DFT results

formula, symmetry, system, method, magnetization M [μB per atom], experiment
MgMnS2, C2/m, -, LDA, 0.00, -
trigonal EuMg₂Bi₂, P3̄m1, under biaxial strain of +2.4% in the (0001) plane, r2SCAN, 1.40, "unstrained EuMg2Bi2 (trigonal CaAl2Si2-type, P-3m1): saturation moment per atom = 1.36 μB (single crystal, 2 K, SQUID magnetometry)"
hexagonal ZrMn₆Al₃As₃, P6̄m2, -, SCAN, 1.02, -
monoclinic Nb₂MoVO₈, Pm, "uniaxial ε_[100] = +2%, ε_⊥ = 0", PBEsol, 0.14, -
monoclinic Cr₂GaAs, P2₁, shear strain of +4.5% between the [100] and [010] directions, PBEsol, 0.27, -
V4S3Se3Te2, Pm, -, LAK, 0.32, -
MgRuO3, R-3, -, r²SCAN+rVV10, 0.40, -
tetragonal AgNdO₂, I4₁/amd, -, PBE, 0.74, -
rhombohedral Ni₆CrO₈, R3̄m, -, r2SCAN, 0.13, -
tetragonal MnFe₃Ni₁₂, P4/mmm, under biaxial strain of -0.8% in the (001) plane, PBEsol, 1.20, -
Ca2CoSn2O7, P-421m, -, r2SCAN, 0.00, -
orthorhombic FeCoNi₂, Pmma, -, PBEsol, 1.35, -